Compound & Symmetry & Case & Method & Atomic volume [Å3/atom] & observed \\
\hline
bismuth scandium oxide (BiScO$_3$) & R3m, no. 160 & - & PBEsol & 14.5 & BiScO3 (C2): volume = 13.73 Å³/atom (diffraction) \\
lanthanum iron titanium sulfide (La$_2$FeTiS$_6$) & Fm$\bar{3}$m, no. 225 & 1.5 GPa & PET-OMAD-S (machine-learned potential) & 18.7 & - \\
sodium copper telluride (NaCuTe) & P4/nmm, no. 129 & - & PET-OMat-S (machine-learned potential) & 22.9 & volume = 22.73 Å³/atom (diffraction) \\
lead selenide (PbSe) & F$\bar{4}$3m, no. 216 & - & GFN1-xTB (tight binding) & 36.7 & PbSe (Fm-3m): volume = 28.67 Å³/atom (298 K, diffraction) \\
SnHgSeTe & Pm, no. 6 & - & PET-OMat-S (machine-learned potential) & 29.2 & - \\
Pt$_4$Si$_3$Ge & Pm, no. 6 & biaxial ε$_∥$ = -1.5%, (001) plane & r2SCAN & 15.2 & - \\
niobium manganese silicide (Nb$_2$MnSi$_6$) & C222, no. 21 & biaxial ε$_∥$ = +2%, (001) plane & PBE & 14.2 & - \\
Mn3SeTe2 & P-3m1 & - & MACE-MPA-0 (machine-learned potential) & 22.7 & - \\